According to DFT (LDA), rhombohedral PtAu2AgIn2 (#160) has a calculated band gap of 0.0 eV.
At the MACE-MPA-0+D3(BJ) (machine-learned potential) level, tetragonal La2Sn2O5Se2 (#139) shows a G_VRH of 40.82 GPa, an isotropic Young's modulus in the Voigt–Reuss–Hill (VRH) scheme of 104.9 GPa, a single-crystal elastic constant C11 of 147.7 GPa, a single-crystal elastic constant C12 of 40.85 GPa, a single-crystal elastic constant C13 of 58.06 GPa and a single-crystal elastic constant C33 of 123.8 GPa.
At the DFT (r2SCAN) level, tetragonal Au5Cu3 (#123) shows a lattice parameter c of 15.25 Å, a ρ of 15.93 g/cm3 and an average distance from each atom to its closest neighbor of 2.689 Å.
According to DFT (r2SCAN), orthorhombic Ag5Al4 (#71) has a distance from aluminum to the furthest atom in its first coordination sphere of 2.922 Å.
At the DFT (PBEsol) level, monoclinic Li3Y3Pd2PtSi3 (#9) shows a conduction-band effective mass of 0.74 m_e.
At the DSH level, orthorhombic MgVO3 (#63) ((010) biaxial strain, ε = -1%) shows a photon energy at which the absorption coefficient reaches 10 μm⁻¹ of 7.564 eV, an optical reflectance for 589 nm light of 5.523 %, a real refractive index (589 nm) of 1.614, an extinction coefficient κ (λ = 589 nm) of 0.000, a real refractive index (193 nm) of 1.768 and an extinction coefficient κ (λ = 193 nm) of 0.000.
At the DFT (PBEsol) level, trigonal BaYCu2Ga2 (#164) shows a density of states N(E) averaged over approximately E_F ± 0.2 eV of 0.709 states/eV per atom.
According to DFT (PBEsol), trigonal CaMgPd2Si2 (#164) (uniaxial strain ∥ [11-20]: +1%, transverse dimensions constant) has a density of states N(E) averaged over approximately E_F ± 0.2 eV of 0.423 states/eV per atom, a ΔE vs. the undeformed cell of 1.114 meV atom⁻¹ and a uniaxial normal stress (compression negative) of 1.835 GPa.
According to DFT (LDA), orthorhombic Ni2Ag2Sn3 (#38) has a density of states N(E) averaged over approximately E_F ± 0.2 eV of 0.521 states/eV per atom.
At the DFT (PBEsol) level, Ba2BiTaO6 (R-3) (at 12 GPa) shows a volume of 14 Å³/atom.
At the DFT (PBEsol) level, tetragonal RuRhCo2Al4 (#139) (remark: without LO-TO splitting) shows a highest-frequency Γ mode without LO–TO splitting of 416 cm⁻¹.
According to RPA@r2SCAN, B4N2PBi (Cm) has an enthalpy of formation of 0.1 eV per atom.
According to DFT (r2SCAN), La4Bi3Te (P2/c) (+1% biaxial strain in the (100) plane) has a volume of 37 Å³/atom.
According to hybrid DFT (HSE06), hexagonal CoNi7 (#187) has a magnetic moment per atom of 0.9 Bohr magnetons per atom.
At the DFT (PBEsol) level, trigonal TiMoTaO6 (#163) (-3% axial strain in the [11-20] direction) shows a volume of 11 Å³/atom.
At the DFT (PBEsol) level, monoclinic NbMoAs4 (#10) shows a volume of 17 Å³/atom.
According to DD-r2SCANH, rhombohedral Sc5AgSeS7 (#160) has a calculated minimum direct band gap of 2.595 eV.
According to DFT (r2SCAN), monoclinic lanthanum yttriate (LaYO3) (#13) has a conduction-band effective mass of 1.67 m_e.
According to DFT (PBEsol), triclinic MnGa2S2Se2 (#1) has a bulk modulus B_0 of 40 GPa.
At the rVV10 level, triclinic C10H6Br6N2O2 (#2) shows a ρ of 2.822 g/cm3, an average distance from each atom to its closest neighbor of 1.367 Å, a lattice parameter a of 5.942 Å, a b-axis lattice constant of 5.998 Å, a lattice parameter c of 11.18 Å and a mean distance between the Br site and its first-shell neighbors of 1.979 Å.
According to DFT (LDA), monoclinic Al2Ga2N2PAs (#8) (remark: doubtful: it includes the strain energy of another functional's geometry) has an enthalpy of formation of -0.6 eV per atom.
According to hybrid DFT (HSE06), Sc2Fe2Ge3 (Cmcm) (remark: doubtful: it includes the strain energy of another functional's geometry) has an enthalpy of formation of -0.5 eV per atom.
According to TASK, orthorhombic Ge3Si3C2 (#25) (-3.6% axial strain in the [001] direction) has a median optical excitation energy of 5.211 eV.
At the GW (G0W0@r2SCAN) level, LiSc2OsO6 (P21/c) (+1% biaxial strain in the (001) plane) shows a calculated band gap of 1.9 eV.
At the DFT (PBEsol) level, magnesium metagermanate ilmenite shows a calculated band gap of 3.9 eV. As measured, MgGeO3 (Pbca) has an optical gap of 5.68 eV (polycrystal, 295 K, diffuse reflectance).
At the DFT (r2SCAN) level, tetragonal ScTi2Cr3 (#123) (remark: not the ground state) shows a density of states N(E) averaged over approximately E_F ± 0.2 eV of 0.890 states/eV per atom, a degree of spin polarisation around E_F of -78.13 % and a largest single-site spin moment (m_max) of 2.359 μB.
At the DFT (r2SCAN) level, ZrSeS (P-4m2) (+0.5% uniaxial strain along [100]) shows a ΔE vs. the undeformed cell of 0.116 meV atom⁻¹ and a uniaxial normal stress (compression negative) of 0.346 GPa.
According to DFT (PBEsol), Na2TaBiSe6 (R-3) has a density of states N(E) averaged over approximately E_F ± 0.2 eV of 0.622 states/eV per atom.
According to optB86b-vdW+U, monoclinic KNaPuCl6 (#8) has a largest single-site spin moment (m_max) of 4.342 μB.
At the MS0 level, tetragonal MgScTi4Co6 (#139) shows a magnetic moment per atom of 0.3 Bohr magnetons per atom.
According to WC, cubic RuIr3 (#221) has a volume of 14 Å³/atom.
According to PET-MAD-S 1.6 (machine-learned potential), tetragonal Cs2Lu2Bi2S (#139) has an enthalpy of formation of -1.2 eV per atom.